Simulation summary

## HfVTiN3 (space group P3m1)
PET-OMat-S (machine-learned potential) results
V/N: 10 Å³/atom

## FePtPdNi (space group Pmmm), (010) biaxial strain, ε = -0.75%
EAM (force field) results
V/N: 13 Å³/atom

## RuRhAl2 (space group P2/m), P2/m-type ordering
SevenNet-l3i5 (machine-learned potential) results
V/N: 13 Å³/atom

## SnBi2P2I2 (space group R3m), external pressure of 3 GPa
PBE+D3(BJ) results
V/N: 27 Å³/atom

## SrPbTi2O6 (space group Pmm2)
CHGNet 0.3.0 (machine-learned potential) results
V/N: 13 Å³/atom

## Rh2AuAg (space group P2/m)
DFT-PBEsol results
V/N: 15 Å³/atom

## Ca3WO6 (space group P21/c)
SevenNet-l3i5 (machine-learned potential) results
V/N: 13 Å³/atom
experimental value: volume 12.91 Å³/atom (diffraction)

## FeSb (space group P6_3/mmc), ferromagnetic configuration
DFT-PBE results
V/N: 18 Å³/atom

## InTi2S4I (space group P4/mmm)
DFT-PBE results
V/N: 27 Å³/atom

## Li5SbO5 (space group C2/m), under uniaxial strain of +3% in the [001] direction
PET-OMat-S (machine-learned potential) results
V/N: 10 Å³/atom
experimental value: unstrained Li5SbO5 (C2/m): volume 9.64 Å³/atom (diffraction)

## MnFe (space group P4/mmm)
PBE+rVV10L results
remark: doubtful
V/N: 10 Å³/atom

## BaTi2SnO6 (space group P4/mmm)
MACE-MPA-0+D3(BJ) (machine-learned potential) results
V/N: 12 Å³/atom

## NaAgCl2 (space group P-3m1)
DFT-PBE results
V/N: 23 Å³/atom

## TiTa2NbN4 (space group R3m), external pressure of 6 GPa
DFT-PBE results
V/N: 10 Å³/atom

## Pt3NiGeSi3 (space group Pm), under uniaxial strain of +3% in the [001] direction
PET-OMat-S (machine-learned potential) results
V/N: 15 Å³/atom

## TaVN2 (space group P3m1), (0001) biaxial strain, ε = -3%
DFT-PBE results
V/N: 12 Å³/atom

## Zn5Se3Te2 (space group Imm2)
Stillinger-Weber (force field) results
V/N: 25 Å³/atom

## MgZnO2 (space group P3m1), +1% biaxial strain in the (11-20) plane
DFT-PBEsol results
V/N: 12 Å³/atom

## CsVSiO4 (space group P63)
PBE+U results
V/N: 18 Å³/atom

## CaCuP (space group P6_3/mmc)
PET-OMat-S (machine-learned potential) results
V/N: 18 Å³/atom

## rutile TiO2 (space group P42/mnm), -1.5% biaxial strain in the (001) plane
DFT-PBE results
V/N: 10 Å³/atom
experimental value: unstrained TiO2 (P42/mnm): volume 10.41 Å³/atom (diffraction)

## InP
DFT (LDA) results
V/N: 25 Å³/atom
experimental value: volume 25.03 Å³/atom (diffraction)

## D022 VNi3 (space group I4/mmm)
PW91 results
V/N: 11 Å³/atom
experimental value: volume 11.14 Å³/atom (diffraction)

## GdYN2 (space group P-6m2), external pressure of 5 GPa
AM05+U results
V/N: 17 Å³/atom